Relaxed structures from a DFT study of Si on P's site in GaP (F-43m)

They can include metastable forms and reference structures, such as a clean host or a free molecule. Learned potentials proposed many of the starting structures, and made any amorphous part.

A periodic cell (Ga27P26Si, charge -1), relaxed in DD-RSH-CAM:
54
Lattice="-8.178 0 8.178 0 8.178 8.178 -8.178 8.178 0" pbc="T T T"
Ga -5.448 2.732 2.727
Ga -8.18 5.466 2.73
Ga -10.894 8.176 2.729
Ga -8.17 10.891 2.721
P -4.084 4.097 4.09
P -6.802 6.816 4.09
P -9.548 9.548 4.098
Ga -5.464 5.46 5.448
Ga -8.179 8.175 5.442
Ga -8.174 2.727 5.469
Ga -13.624 8.176 5.46
Ga -10.902 10.903 5.45
P -6.795 4.094 6.812
P -9.534 6.808 6.819
P -4.082 6.816 6.809
P -12.253 9.548 6.804
P -6.813 9.542 6.81
P -9.539 12.274 6.812
Ga -10.884 2.728 8.178
Ga -8.173 5.437 8.18
Ga -13.623 5.466 8.172
Ga -16.333 8.194 8.199
Ga -10.91 8.175 8.173
Ga -5.448 8.179 8.174
Ga -13.631 10.891 8.183
Ga -8.177 10.91 8.175
Ga -10.9 13.637 8.187
P -12.261 6.815 9.55
P -6.812 6.813 9.541
P -9.542 9.541 9.539
P -4.082 9.541 9.542
Si -14.992 9.563 9.538
P -12.259 12.273 9.526
P -6.812 12.274 9.54
P -9.543 14.992 9.532
P -9.541 4.094 9.558
Ga -10.904 5.46 10.89
Ga -13.651 8.198 10.878
Ga -8.179 8.179 10.905
Ga -10.917 10.906 10.904
Ga -13.629 13.616 10.902
P -9.543 6.816 12.271
P -12.266 9.526 12.263
P -6.81 9.54 12.27
P -15.004 12.272 12.27
P -9.535 12.258 12.267
P -12.267 14.987 12.265
Ga -10.902 8.2 13.627
Ga -13.626 10.906 13.612
Ga -16.342 13.637 13.63
Ga -10.901 13.625 13.63
P -9.536 9.524 14.994
P -12.265 12.258 14.995
P -15 14.993 14.989

A periodic cell (Ga27P26Si, charge +1, net moment 2 μB), relaxed in DD-RSH-CAM with forces of up to 0.14 eV/Å left:
54
Lattice="-8.178 0 8.178 0 8.178 8.178 -8.178 8.178 0" pbc="T T T"
Ga -5.45 5.46 0.011
Ga -8.161 5.46 2.725
Ga -2.73 5.461 2.733
Ga -0.068 2.773 2.773
P -4.089 4.084 4.085
P -6.808 6.813 4.097
P -9.553 9.507 4.107
Ga -2.724 2.753 5.45
Ga -5.443 5.459 5.447
Ga -10.9 5.451 5.452
Ga -0.009 5.46 5.453
Ga -8.164 8.173 5.47
Ga -2.725 8.165 5.451
Ga -5.442 10.901 5.471
P -6.829 4.092 6.798
P -9.538 6.805 6.814
P -4.091 6.811 6.821
P -12.246 9.506 6.798
P -6.81 9.54 6.822
P -9.531 12.261 6.821
Ga -5.403 2.773 8.102
Ga -8.174 5.459 8.18
Ga -2.72 5.46 8.164
Ga -10.883 8.174 8.188
Ga -5.453 8.18 8.181
Ga -8.167 10.903 8.185
Ga -2.746 10.906 8.173
P -9.554 4.09 9.525
P -12.256 6.815 9.542
P -6.813 6.812 9.54
P -9.53 9.54 9.542
P -4.094 9.54 9.54
P -6.81 12.268 9.541
Si -14.976 9.512 9.558
P -12.257 12.256 9.557
P -9.537 14.997 9.551
Ga -5.456 5.457 10.898
Ga -8.172 8.18 10.9
Ga -2.746 8.178 10.898
Ga -10.881 10.9 10.911
Ga -5.454 10.905 10.899
Ga -13.573 8.19 10.962
P -9.533 6.811 12.261
P -6.813 9.54 12.259
P -12.233 9.552 12.297
P -14.976 12.258 12.275
P -9.535 12.28 12.261
P -12.265 14.977 12.265
Ga -5.454 8.176 13.605
Ga -8.18 10.906 13.606
P -9.572 9.56 14.958
P -12.269 12.279 14.995
P -14.981 14.995 14.991
Ga -8.24 8.197 16.282

A periodic cell (Ga27P26Si, charge +1), relaxed in DD-RSH-CAM:
54
Lattice="-8.178 0 8.178 0 8.178 8.178 -8.178 8.178 0" pbc="T T T"
Ga -8.177 5.454 2.725
Ga -2.732 5.46 2.733
Ga -5.435 8.18 2.746
P -4.09 4.066 4.085
P -6.804 6.791 4.096
P -9.508 9.514 4.06
Ga -5.442 5.46 5.445
Ga -2.724 2.743 5.45
Ga -10.901 5.457 5.452
Ga -0.006 5.459 5.456
Ga -8.149 8.178 5.454
P -6.833 4.104 6.798
P -9.549 6.834 6.803
P -4.085 6.8 6.813
P -12.294 9.512 6.843
P -6.804 9.537 6.821
P -9.536 12.242 6.818
Ga -5.441 2.848 8.165
Ga -13.627 5.455 8.176
Ga -8.186 5.483 8.168
Ga -2.716 5.459 8.168
Ga -10.9 8.178 8.205
Ga -5.447 8.174 8.176
Ga -8.166 10.899 8.187
P -9.552 4.103 9.522
P -12.259 6.793 9.548
P -6.812 6.81 9.54
Si -14.993 9.478 9.541
P -9.533 9.537 9.548
P -4.091 9.539 9.532
P -6.812 12.266 9.541
P -9.546 14.968 9.531
P -12.251 12.28 9.562
Ga -8.178 2.848 10.913
Ga -5.439 5.486 10.914
Ga -8.178 8.173 10.905
Ga -2.723 8.181 10.875
Ga -10.899 10.897 10.912
Ga -5.458 10.9 10.895
P -9.541 6.801 12.268
P -12.252 9.529 12.28
P -6.821 9.538 12.261
P -14.968 12.282 12.283
P -9.543 12.263 12.27
P -12.25 15.013 12.277
Ga -10.903 8.185 13.628
Ga -5.477 8.178 13.626
Ga -13.617 10.898 13.634
Ga -8.186 10.897 13.626
P -9.551 9.525 14.978
P -12.258 12.263 14.989
P -15 14.965 14.982
Ga -8.187 8.181 16.333
Ga -10.902 10.897 16.346
